DFT results

[PBEsol] K2S3 [Cmc2_1], +3% biaxial strain parallel to (001), zero out-of-plane strain: mean distance to the nearest neighbour = 2.521 Å, shortest distance from K to its first shell of neighbours = 3.136 Å, longest distance from K to its first shell of neighbours = 3.614 Å
[PBEsol] ReW3 [P2/m], (001) biaxial strain, ε = +1%: lattice constant a = 2.747 Å, lattice constant b = 4.479 Å, lattice constant c = 5.151 Å, density = 19.64 g/cm³, mean distance to the nearest neighbour = 2.691 Å, shortest distance from W to its first shell of neighbours = 2.686 Å
[PBEsol] B2 CsCl: volume = 32.2 Å³/atom; vs experiment: volume = 35.04 Å³/atom (diffraction)
[r²SCAN] SrV2P4O14 [P-1]: largest spin moment on one atom = 1.870 μB
[rev-vdW-DF2] Al2B4N3As3 [P3m1]: density of states within about 0.4 eV of the Fermi level = 0.285 states/eV per atom
[r²SCAN] GaInP2 [Pmn2_1]: lowest optical phonon at the zone centre (negative if imaginary) = 66.25 cm⁻¹, mean electronic relative permittivity = 9.623, long-wavelength refractive index (mean over directions) = 3.102
[LDA] GeSi7 [P-43m], (001) biaxial strain, ε = -1.5%: calculated band gap = 0.15 eV
[SevenNet-0+D3(BJ) (machine-learned potential)] Ba2ZrTiO6 [Pmm2]: energy relative to the P4/mmm structure = 0.00 meV/atom
[PBEsol] TaSi5Ge6 [P-4m2]: density of states within about 0.4 eV of the Fermi level = 0.324 states/eV per atom
[PBE] inverse perovskite InSc3C: volume = 18.9 Å³/atom
[PBEsol] InGaAl2O6 [Cm], +1.5% biaxial strain in the (010) plane: longest distance from Al to its first shell of neighbours = 2.058 Å, strain normal to the (010) plane = -0.845 %
[CHGNet 0.3.0 (machine-learned potential)] HfGeO4 [I-4m2]: lowest optical phonon at the zone centre (negative if imaginary) = 110.6 cm⁻¹